Ag3Cu3Sn2 in Pm
functional: PET-OMAD-S (machine-learned potential)
remark: without LO-TO splitting
maximum zone-center phonon frequency (no LO-TO splitting): 193 cm^-1

half-Heusler NiHfSi, biaxially strained by -0.75% in the (001) plane
functional: PW91
remark: without LO-TO splitting
maximum zone-center phonon frequency (no LO-TO splitting): 310 cm^-1

HgSe2 in Pa-3
functional: MACE-MPA-0 (machine-learned potential)
remark: without LO-TO splitting
maximum zone-center phonon frequency (no LO-TO splitting): 237 cm^-1

AlGaAs2 in P3m1
functional: RPBE
remark: without LO-TO splitting
maximum zone-center phonon frequency (no LO-TO splitting): 355 cm^-1

AgLuAs4O12 in P-1
functional: PET-MAD-S 1.6 (machine-learned potential)
remark: without LO-TO splitting
maximum zone-center phonon frequency (no LO-TO splitting): 956 cm^-1

PbZrSr2O6 in Amm2
functional: MACE-MPA-0+D3(BJ) (machine-learned potential)
remark: without LO-TO splitting
maximum zone-center phonon frequency (no LO-TO splitting): 708 cm^-1

ZnHgCdS3 in P3m1
functional: PBEsol
remark: without LO-TO splitting
maximum zone-center phonon frequency (no LO-TO splitting): 322 cm^-1

CdHg2Zn2Te5 in Imm2, +2.25% uniaxial strain along [100]
functional: PBEsol
remark: without LO-TO splitting
maximum zone-center phonon frequency (no LO-TO splitting): 174 cm^-1

Sc2Se2Te in R3m, biaxially strained by -1.5% in the (0001) plane
functional: PBE+D3(BJ)
remark: without LO-TO splitting
maximum zone-center phonon frequency (no LO-TO splitting): 281 cm^-1

NbZr2CN2 in I4mm
functional: MACE-MPA-0 (machine-learned potential)
remark: without LO-TO splitting
maximum zone-center phonon frequency (no LO-TO splitting): 518 cm^-1

hcp Co in P63/mmc, +1.2% biaxial strain in the (0001) plane
functional: PBEsol
remark: without LO-TO splitting
maximum zone-center phonon frequency (no LO-TO splitting): 267 cm^-1

Al3Co2Mn3 in P-6m2
functional: SevenNet-0 (machine-learned potential)
remark: without LO-TO splitting
maximum zone-center phonon frequency (no LO-TO splitting): 352 cm^-1

ZrO2 in I4_1/amd, in the unit cell of TiO2
functional: PBE
remark: without LO-TO splitting
maximum zone-center phonon frequency (no LO-TO splitting): 852 cm^-1
experimental value: unstrained ZrO2 (monoclinic, P21/c): highest zone-centre phonon = 757 cm⁻¹ (highest Raman-active mode, Raman spectroscopy)

ZnMg6Se7 in R-3m
functional: SevenNet-0 (machine-learned potential)
remark: without LO-TO splitting
maximum zone-center phonon frequency (no LO-TO splitting): 295 cm^-1

TaS2, sheet
functional: PBEsol
remark: without LO-TO splitting
maximum zone-center phonon frequency (no LO-TO splitting): 394 cm^-1

CaSrO2 in R-3m, at 4 GPa
functional: r2SCAN
remark: without LO-TO splitting
maximum zone-center phonon frequency (no LO-TO splitting): 476 cm^-1

Au3Fe in Pm-3m
functional: r2SCAN
remark: not the ground state; without LO-TO splitting
maximum zone-center phonon frequency (no LO-TO splitting): 158 cm^-1

LaFeSi in P4/nmm, +0.5% uniaxial strain along [110]
functional: PBEsol
remark: without LO-TO splitting
maximum zone-center phonon frequency (no LO-TO splitting): 387 cm^-1

AlGaScN3 in I4mm
functional: PBEsol
remark: without LO-TO splitting
maximum zone-center phonon frequency (no LO-TO splitting): 712 cm^-1

γ-CuI in F-43m, at 2 GPa
functional: PBE
remark: without LO-TO splitting
maximum zone-center phonon frequency (no LO-TO splitting): 141 cm^-1
experimental value: CuI (zinc blende (gamma), F-43m) at ambient pressure: highest zone-centre phonon = 133.3 cm⁻¹ (single crystal, 10 K, first-order Raman scattering)

YAlN2 in C2
functional: PET-OMat-S (machine-learned potential)
remark: without LO-TO splitting
maximum zone-center phonon frequency (no LO-TO splitting): 764 cm^-1

Mo2SeS3, sheet
functional: GFN1-xTB (tight binding)
remark: without LO-TO splitting
maximum zone-center phonon frequency (no LO-TO splitting): 395 cm^-1

SnSi4C5 in P3m1, biaxially strained by +0.8% in the (0001) plane
functional: GFN1-xTB (tight binding)
remark: without LO-TO splitting
maximum zone-center phonon frequency (no LO-TO splitting): 856 cm^-1

perovskite CdCsF3, +2% biaxial strain parallel to (001), zero out-of-plane strain
functional: PBEsol
remark: without LO-TO splitting
maximum zone-center phonon frequency (no LO-TO splitting): 374 cm^-1

cubic antiperovskite Ba3NAs, ε_[111] = +1%, uniaxial
functional: r2SCAN
remark: without LO-TO splitting
maximum zone-center phonon frequency (no LO-TO splitting): 118 cm^-1

ReSSe, sheet
functional: MACE-MPA-0 (machine-learned potential)
remark: without LO-TO splitting
maximum zone-center phonon frequency (no LO-TO splitting): 298 cm^-1

TiAs in Fm-3m, in the unit cell of ZrAs
functional: LDA
remark: without LO-TO splitting
maximum zone-center phonon frequency (no LO-TO splitting): 197 cm^-1

PbNbBa2O6 in P4/mmm
functional: MACE-MPA-0 (machine-learned potential)
remark: without LO-TO splitting
maximum zone-center phonon frequency (no LO-TO splitting): 621 cm^-1

Ir2CoSi6 in I4/mmm
functional: PBE
remark: without LO-TO splitting
maximum zone-center phonon frequency (no LO-TO splitting): 385 cm^-1

ZnMg in Pm-3m
functional: PET-MAD-S 1.6 (machine-learned potential)
remark: without LO-TO splitting
maximum zone-center phonon frequency (no LO-TO splitting): 224 cm^-1

VTa3Se10 in P-4
functional: PET-MAD-S 1.6 (machine-learned potential)
remark: without LO-TO splitting
maximum zone-center phonon frequency (no LO-TO splitting): 349 cm^-1

Cd2SSe in P3m1, ε_[0001] = -0.75%, uniaxial
functional: PBE
remark: without LO-TO splitting
maximum zone-center phonon frequency (no LO-TO splitting): 249 cm^-1